lanthanum niobate in I4<sub>1</sub>/a, tetragonal by DFT (r2SCAN) => mean atomic volume 14.1 Å^3/atom; vs observed: LaNbO4 (C2/c): volume 13.85 Å³/atom (diffraction)
LiInSnO<sub>4</sub> in Pmc2<sub>1</sub>, orthorhombic, neutral lithium vacancy, 28-atom simulation cell by DFT-PBE => average outward relaxation of the first-neighbor shell around the defect 0.128 angstrom, largest atomic shift in the host crystal 0.206 angstrom
ThCr2Si2-type SrCo<sub>2</sub>P<sub>2</sub>(101) surface in I4/mmm, tetragonal, film 3.5 angstroms in thickness by WC => magnetic moment per atom 0.34 μB per atom
CdZn<sub>5</sub> in P-6m2, hexagonal, neutral zinc vacancy (site 2 of 3), Cd-rich environment, 24 atoms per supercell by DFT (LDA) (remark: doubtful: it includes the strain energy of another functional's geometry) => defect formation enthalpy ΔH<sub>f</sub> 1.04 eV
LaScSi in I4/mmm by WC => average DOS within approximately ±0.2 eV of the Fermi level 1.276 states/eV per atom
petedunnite (CaZnSi<sub>2</sub>O<sub>6</sub>) by PET-OMat-S (machine-learned potential) => mean atomic volume 11.6 Å^3/atom; vs observed: volume 11.10 Å³/atom (298 K, diffraction)
GaAl<sub>2</sub>As<sub>3</sub> in P3m1, trigonal, neutral native aluminum interstitial, 36-atom simulation cell by DFT-PBE => largest atomic shift in the host crystal 0.159 angstrom
Al<sub>2</sub>InGa<sub>3</sub>Sb<sub>6</sub>(10-10) surface in P31m, trigonal, film 6.6 angstroms in thickness by DFT (r2SCAN) => E<sub>surf</sub> 0.54 J/m²
rubidium lanthanum sulfide RbLaS2 in R-3m, rhombohedral, Se(S) defect, substitution level 1/14 by vdW-DF-cx => calculated widest gap in the density of states around E<sub>F</sub> 2.475 eV, calculated E<sub>gap</sub> (HOMO-LUMO) 2.475 eV; vs observed: RbLaS2 (R-3m): band gap 3.84 eV (doped, band edge in photoluminescence excitation)
barium in Im-3m, cubic by DFT-PBEsol => average DOS within approximately ±0.4 eV of the Fermi level 1.392 states/eV per atom
Na<sub>3</sub>LiAl<sub>4</sub>O<sub>8</sub> in C2, monoclinic by DFT-PBEsol => direction-averaged optical dielectric constant 2.659, direction-averaged n(0) 1.631
LaPd<sub>2</sub>In(10-10) surface in P6<sub>3</sub>/mmc, hexagonal, film 12.0 angstroms in thickness by DFT (r2SCAN) (remark: doubtful: it includes the strain energy of another functional's geometry) => E<sub>surf</sub> 1.32 J/m²